- C-type Lu₂O₃: r2SCAN0 volume 14 Å³ per atom [experimental value: volume 14.04 Å³/atom (diffraction)]
- tetragonal BiOCl (P4/nmm): RPBE (remark: it relaxed far from the starting structure) volume 25 Å³ per atom [experimental value: volume 18.49 Å³/atom (293 K, diffraction)]
- orthorhombic Gd1 Si1 (Pnma): r2SCAN meta-GGA volume 22 Å³ per atom [experimental value: volume 22.12 Å³/atom (diffraction)]
- D88 Zr₅Si₃: r2SCAN0 volume 19 Å³ per atom [experimental value: volume 18.71 Å³/atom (diffraction)]
- half-Heusler MnNiSb: BLYP volume 18 Å³ per atom [experimental value: volume 17.35 Å³/atom (diffraction)]
- cubic Ce1 Pt2 (Fd-3m): PET-OMATPES (a learned potential that was trained on r2SCAN), at its own relaxed structure and not DFT's volume 19 Å³ per atom
- FeSi-type RuGe: DFT (PBE) volume 15 Å³ per atom
- AlB2-type HoB₂: r2SCAN0 volume 12 Å³ per atom [experimental value: volume 11.85 Å³/atom (diffraction)]
- V2CAs (P63/mmc): DFT (PBE) volume 12 Å³ per atom
- gamma′-Ni3Al (Pm-3m): revPBE+D3 volume 11 Å³ per atom
- monoclinic Nb1 O4 Sm1 (C2/c): revPBE volume 14 Å³ per atom
- orthorhombic Bi6 Cu3 I1 S10 (Pnma): vdW-DF-cx volume 23 Å³ per atom [experimental value: volume 23.98 Å³/atom (296 K, diffraction)]
- tetragonal spinel LiZnNbO₄ (P4₃22): RPBE volume 12 Å³ per atom [experimental value: volume 11.07 Å³/atom (293 K, diffraction)]
- tetragonal Cd1 P2 Si1 (I-42d): B3LYP volume 22 Å³ per atom
- CsHoZnTe3 (Cmcm): r2SCAN meta-GGA volume 37 Å³ per atom [experimental value: volume 35.31 Å³/atom (153 K, diffraction)]
- Li (Im-3m): r2SCAN meta-GGA volume 21 Å³ per atom [experimental value: volume 21.61 Å³/atom (293 K, diffraction)]
- Lu5Sn3 (P63/mcm): r2SCAN meta-GGA volume 26 Å³ per atom
- BiCu3O2(SeO3)2Cl (Pmmn): BLYP volume 16 Å³ per atom [experimental value: volume 14.73 Å³/atom (diffraction)]
- Al1 N1: vdW-DF2 volume 11 Å³ per atom [experimental value: volume 10.43 Å³/atom (diffraction)]
- hexagonal Cs2 O12 Te1 W3 (P6₃): PBE+D3 volume 16 Å³ per atom [experimental value: volume 16.03 Å³/atom (296 K, diffraction)]
- orthorhombic O3 Pr1 Sc1 (Pnma): vdW-DF2 volume 14 Å³ per atom [experimental value: volume 13.01 Å³/atom (298 K, diffraction)]
- orthorhombic Rb1 Sb1 (P2₁2₁2₁): PBE0 volume 44 Å³ per atom [experimental value: volume 42.17 Å³/atom (diffraction)]
- trigonal Ge3 O11 Pb5 (P3): r2SCAN+D3 volume 17 Å³ per atom [experimental value: volume 16.95 Å³/atom (298 K, diffraction)]
- D03 Fe₃Al: revPBE+D3 volume 11 Å³ per atom
- rhombohedral GaF₃: r2SCAN0 volume 11 Å³ per atom [experimental value: volume 11.77 Å³/atom (293 K, diffraction)]
- monoclinic S3 Sn1 Tl2 (C2/m): BEEF-vdW volume 30 Å³ per atom [experimental value: volume 27.15 Å³/atom (diffraction)]
- AuCd-type MoPt: vdW-DF3-opt2 volume 15 Å³ per atom
- SmRh2 (Fd-3m): HSE06 hybrid DFT volume 18 Å³ per atom [experimental value: volume 17.61 Å³/atom (diffraction)]
- double perovskite Ca₂AlNbO₆: r2SCANh volume 11 Å³ per atom
- β-FeSO₄: vdW-DF2 volume 13 Å³ per atom [experimental value: volume 11.81 Å³/atom (293 K, diffraction)]
- rock-salt CaO (Fm-3m): vdW-DF-cx volume 14 Å³ per atom [experimental value: volume 13.91 Å³/atom (diffraction)]
- tetragonal O4 Tb1 V1 (I4₁/amd): HSE06+D3 volume 13 Å³ per atom [experimental value: volume 13.58 Å³/atom (diffraction)]